DFT results

Calculations on a (10-11)-oriented surface of Ag2Li2P2Sr in #166 (7.4 Å thick) with DFT-PBEsol yield a surface energy per unit area of 1.15 J m⁻². Calculations on Ag substituting for Zr in ZrTiSe4 in P2/m (1 in 4) with DFT (LDA) yield a D(E) averaged from about 0.4 eV below to about 0.4 eV above E_F of 0.349 states/eV per atom. Calculations on a neutral Ti vacancy defect in G-phase Al16Ni7Ti6 (29 atoms per supercell) with DFT-PBEsol yield a D(E) averaged from about 0.4 eV below to about 0.4 eV above E_F of 0.488 states/eV per atom. With AM05, we obtain for C6HfSi4Zr in #8 (remark: doubtful: it includes the strain energy of another functional's geometry) a mixing enthalpy with respect to Imm2 ZrSi2C3 and Imm2 HfSi2C3 of 0.366 meV per atom. With DFT-PBEsol, we obtain for As2Ga5N2Sb in #8 a ΔH_f of -0.11 eV per atom. Calculations on a neutral Ti self-interstitial in P2TiW in #164 (36-site supercell, all Δμ = 0 relative to the elemental phases) with r²SCAN+SOC yield a defect formation energy of 3.17 eV. Calculations on a neutral Pt vacancy in ZrPtSi2 in P21/m (32-atom cell) with DFT-HSE06 yield a D(E) averaged from about 0.4 eV below to about 0.4 eV above E_F of 0.224 states/eV per atom. Calculations on Nb2Ru in #164 with PET-OMat-S (machine-learned potential) yield a lowest optical-branch frequency at the BZ center (negative for an imaginary mode) of 157.6 cm^-1. With DFT-r2SCAN, we obtain for a (110)-oriented surface of GeSi3 in #122 (11.6 Å film with H-terminated surfaces) a computed band gap of 1.18 eV. With DFT-PBEsol, we obtain for the (101) surface of WNi3Zn2 in P4/mmm (12.9 Å film) a D(E) averaged from about 0.2 eV below to about 0.2 eV above E_F of 0.579 states/eV per atom. Calculations on a Sn atom occupying a Bi lattice site (site 1 of 2) in rhombohedral barium bismuthate (1 out of 6) with DFT-r2SCAN yield a unit cell dimension a of 6.135 Å, a c-axis length of 14.90 Å, a mean dopant–neighbour distance over the 6 closest atoms of 2.081 Å and a volume change per atom of -2.315 %. With PET-OMat-S (machine-learned potential), we obtain for the (11-20) surface of Rh4Co in R-3m (5.3 Å film) a surface energy per unit area of 2.37 J m⁻². With DFT (LDA), we obtain for an atomically thin sheet of FeNiTe in #164 (thickness 1 layer) a cleaving energy of 0.29 J m⁻². Calculations on a neutral Zn vacancy defect (site 3 of 6) in SSe2Te3Zn6 in #6 (24 atoms per supercell) with DFT (LDA) (remark: doubtful: the moment doesn't fit the electron count, so bands are partly filled on this k-mesh) yield a net μ_spin per cell of 0.663 μB and a highest spin magnetic moment among all atomic sites of 0.132 μB. Calculations on FeP2Ru in #5 with DFT-r2SCAN yield a transverse acoustic velocity v_T in polycrystalline form of 3.001 km s⁻¹ and a Debye temperature from elastic wave velocities of 432.1 K. With DFT-r2SCAN, we obtain for a (10-10)-oriented surface of Pd2RhSn3Y3 in #189 (19.5 Å thick) an average nearest-neighbor distance of 2.828 Å, a z_max − z_min of the slab's atomic positions of 17.96 Å and a minimum distance between any two atoms of 2.729 Å. With DFT-r2SCAN, we obtain for an In atom occupying a Zr lattice site in Ge2N4Zr in #9 (25% In substitution) a net μ_spin per cell of 1 μB and a highest spin magnetic moment among all atomic sites of 0.554 μB. With DFT-r2SCAN, we obtain for a (10-10) slab of In2Rh (roughly 13 Å in thickness, outermost In sites occupied by Al) a D(E) averaged from about 0.2 eV below to about 0.2 eV above E_F of 0.392 states/eV per atom. Calculations on a neutral O vacancy (site 1 of 2) in PdO2F2 in P-1 (30-atom cell, from the pure elements) with rMS-RPBEl (remark: doubtful: it includes the strain energy of another functional's geometry) yield a defect formation energy of 0.31 eV. With DFT-r2SCAN, we obtain for Au substituting for Mg (site 2 of 2) in Mg2ZnWO6 in R3 (1 in 8) a unit cell dimension a of 5.206 Å, a c-axis length of 13.96 Å, a mean dopant–neighbour distance over the 6 closest atoms of 2.249 Å and a volume change per atom of 2.664 %. Calculations on a neutral Se vacancy defect (site 2 of 3) in HgS3Se3Zn5 in #25 (24-site supercell, all Δμ = 0 relative to the elemental phases) with SevenNet-0+D3(BJ) (machine-learned potential) yield a defect formation energy of 3.28 eV. With WC, we obtain for a Ta atom occupying a Mo lattice site in scheelite-type strontium molybdate (1 out of 4) a net μ_spin per cell of 1 μB and a highest spin magnetic moment among all atomic sites of 0.171 μB. With DFT-r2SCAN, we obtain for Cs2Se2SnTe2Zn in #5 a direction-averaged hole mass m_h (harmonic mean) of 0.673 m0, an arithmetic mean of the Voigt and Reuss shear moduli of 10.08 GPa, a VRH-averaged elastic modulus E of 25.61 GPa, a mixing enthalpy with respect to I-42m Cs2ZnSnTe4 and I-42m Cs2ZnSnSe4 of 14.61 meV per atom, a ν_VRH of 0.270 and a v_L (polycrystal) of 2.544 km s⁻¹. With PET-OMat-S (machine-learned potential), we obtain for LaSi2SrZn2 in #164 (remark: without LO-TO splitting) a maximum zone-center phonon frequency (no LO-TO splitting) of 303 cm^-1. With DFT-r2SCAN, we obtain for Pb substituting for As (4-fold site) in Ca2TiRh4As3 in P-4m2 (1 in 9) a substitution energy of 1.78 eV. With PET-OMat-S (machine-learned potential), we obtain for a (110)-oriented surface of FeNTi3 in #63 (11.4 Å thick) a surface energy per unit area of 2.13 J m⁻². Calculations on K2VBr6 in C2/m with HISS yield a magnetic moment of 0.11 μB per atom. With DFT-PBEsol, we obtain for orthorhombic MnCoSi in Pnma (remark: doubtful: the average over energy may be far from the value at the Fermi level itself, and can even change the other way) a D(E) averaged from about 0.4 eV below to about 0.4 eV above E_F of 0.736 states/eV per atom. With r²SCAN+SOC, we obtain for a neutral N vacancy defect (5-fold site) in Hf3N8TaZr3 in #166 (30-site supercell, all Δμ = 0 relative to the elemental phases) (remark: doubtful: it includes the strain energy of another functional's geometry) a defect formation energy of 3.46 eV. Calculations on a neutral C vacancy defect in Zr2C (dizirconium carbide) in #164 (C-rich limit, 27-atom supercell) with DFT-r2SCAN yield a defect formation energy of 2.85 eV. With SOGGA, we obtain for a Ti atom occupying an In lattice site in beta-indium monoselenide in #194 (1 out of 16) a computed maximum gap around the Fermi energy of 0.429 eV and a computed energy gap between occupied and unoccupied states of 0.000 eV. Experimentally, undoped InSe (P63/mmc) has a band gap of 1.28 eV. With DFT-PBEsol, we obtain for Co3Ge3Ti2W in #38 a cell volume per atom of 13.2 A^3/atom.